Benchmark for B20 RhSn

### Volume
| source | value | notes |
|---|---|---|
| PET-OMat-S (machine-learned potential) | 17.61 Å³/atom | calculated |
| GGA-PBE | 17.61 Å³/atom | calculated |
| MS2 | 16.81 Å³/atom | calculated |
| PET-OMAD-S (machine-learned potential) | 16.82 Å³/atom | calculated |
| HISS | 16.64 Å³/atom | calculated |
| PET-MAD-S 1.6 (machine-learned potential) | 17.06 Å³/atom | calculated |
| LDA | 16.53 Å³/atom | calculated |
| BEEF-vdW | 17.86 Å³/atom | calculated |
| HSE06 | 16.89 Å³/atom | calculated |
| HSE03 | 16.95 Å³/atom | calculated |
| MACE-MPA-0 (machine-learned potential) | 17.41 Å³/atom | calculated |
| r²SCAN | 17.11 Å³/atom | calculated |
| GGA-PBEsol | 16.87 Å³/atom | calculated |
| measured | 16.90 Å³/atom | diffraction |
| measured | 16.92 Å³/atom | diffraction |

### Lattice constant a
| source | value | notes |
|---|---|---|
| LDA | 5.094 Å | calculated |
| r²SCAN | 5.16 Å | calculated |
| GGA-PBEsol | 5.127 Å | calculated |
| measured | 5.12 Å | FeSi type (B20) |